rhombohedral Sb8Te9 in R-3m by PBE+D3(BJ) -> lattice parameter a 4.285 Å, cell length c 99.98 Å, density 6.650 g cm⁻³, average nearest-neighbor distance ⟨dNN⟩ 3.021 Å [experiment: a = 4.274, c = 102.69 Å (293 K, diffraction)]
hexagonal SnReTe4 in P-6m2, at 4 GPa by rev-vdW-DF2 -> lattice parameter a 3.532 Å, cell length c 14.05 Å, density 8.921 g cm⁻³, average nearest-neighbor distance ⟨dNN⟩ 2.904 Å, ⟨dNN⟩ (Sn site, 6-fold coordination) 3.110 Å
NbMoS3Se, sheet, +1.5% uniaxial strain along a shortest lattice vector by DFT-PBE -> lattice parameter a 3.363 Å, lattice constant b 5.715 Å, average nearest-neighbor distance ⟨dNN⟩ 2.452 Å, distance between the outermost atomic planes 3.255 Å, shortest Nb–neighbor distance in the first coordination shell 2.467 Å, largest Nb–ligand distance in the first coordination shell 2.618 Å
tetragonal Nb2O5 in I4/mmm, at 2 GPa by DFT (r2SCAN) -> lattice parameter a 5.228 Å, cell length c 9.512 Å, density 3.396 g cm⁻³, average nearest-neighbor distance ⟨dNN⟩ 1.899 Å [experiment: Nb2O5 (monoclinic) at ambient pressure: density = 4.6 g/cm³]
monoclinic PtWSe4 in P2/m, at 4 GPa by rev-vdW-DF2 -> lattice parameter a 5.278 Å, lattice constant b 3.493 Å, cell length c 6.536 Å, density 9.579 g cm⁻³, average nearest-neighbor distance ⟨dNN⟩ 2.524 Å, shortest Se–neighbor distance in the first coordination shell 2.513 Å
Tm2NdCo11C4 in P6/mmm by DFT-PBE -> lattice parameter a 5.030 Å, cell length c 9.500 Å
Ti3PtSi4 in Pm, -0.8% biaxial strain in the (001) plane by DFT-PBEsol -> lattice parameter a 4.888 Å, lattice constant b 3.688 Å, cell length c 6.423 Å, density 6.470 g cm⁻³, average nearest-neighbor distance ⟨dNN⟩ 2.453 Å, shortest Si–neighbor distance in the first coordination shell 2.417 Å
spinel Lu2MnS4 by DFT-PBEsol -> lattice parameter a 10.75 Å, density 5.705 g cm⁻³, average nearest-neighbor distance ⟨dNN⟩ 2.467 Å, shortest S–neighbor distance in the first coordination shell 2.394 Å, largest S–ligand distance in the first coordination shell 2.649 Å [experiment: a = 10.921 Å (diffraction), density = 5.44 g/cm³ (spinel)]
K2NiF4-type Ba2RuO4 in I4/mmm by DFT-PBEsol -> lattice parameter a 3.942 Å, cell length c 13.37 Å, density 7.028 g cm⁻³, average nearest-neighbor distance ⟨dNN⟩ 2.198 Å, shortest Ba–neighbor distance in the first coordination shell 2.676 Å, largest Ba–ligand distance in the first coordination shell 2.790 Å [experiment: a = 3.99, c = 13.43 Å (K2NiF4 type, powder, synthesised at 65 kbar and 1200 C, x-ray diffraction)]
2H-GaCuO2 in P63/mmc, at 3 GPa by DFT-PBE -> lattice parameter a 2.995 Å, cell length c 11.54 Å, density 6.124 g cm⁻³, average nearest-neighbor distance ⟨dNN⟩ 1.900 Å, ⟨dNN⟩ (Ga site, 6-fold coordination) 2.008 Å [experiment: GaCuO2 (R-3m) at ambient pressure: density = 6.034 g/cm³ (X-ray)]
orthorhombic AgAlOSe in Pmm2, at 2 GPa by PBE+D3(BJ) -> lattice parameter a 2.901 Å, lattice constant b 4.665 Å, cell length c 6.086 Å, density 4.633 g cm⁻³, average nearest-neighbor distance ⟨dNN⟩ 2.171 Å, shortest Ag–neighbor distance in the first coordination shell 2.613 Å
orthorhombic EuNd2FeGe2 in Pnma by PBE+U -> lattice parameter a 12.10 Å, lattice constant b 4.297 Å, cell length c 11.97 Å
trigonal PdNi in P-3m1 by DFT-PBEsol -> lattice parameter a 2.645 Å, cell length c 8.406 Å, density 10.77 g cm⁻³, average nearest-neighbor distance ⟨dNN⟩ 2.500 Å
cubic BiCl3 in Pm-3m by DFT-PBEsol -> lattice parameter a 5.371 Å, density 3.379 g cm⁻³, average nearest-neighbor distance ⟨dNN⟩ 2.686 Å, shortest Cl–neighbor distance in the first coordination shell 2.686 Å, largest Cl–ligand distance in the first coordination shell 2.686 Å [experiment: BiCl3 (phase not stated): density = 4.75 g/cm³ (298 K)]
tetragonal Li2Be2CTe in P4mm, at 15 GPa by DFT-PBE -> lattice parameter a 3.257 Å, cell length c 6.180 Å, density 4.344 g cm⁻³, average nearest-neighbor distance ⟨dNN⟩ 2.038 Å, volume change -16.71 %
rhombohedral Sb2Te3 in R-3m by PBE+D3(BJ) -> lattice parameter a 4.275 Å, cell length c 29.84 Å, density 6.605 g cm⁻³, average nearest-neighbor distance ⟨dNN⟩ 3.034 Å, shortest Sb–neighbor distance in the first coordination shell 3.005 Å, largest Sb–ligand distance in the first coordination shell 3.152 Å [experiment: a = 4.258, c = 30.516 Å (tellurantimony), density = 6.44 g/cm³ (tetradymite)]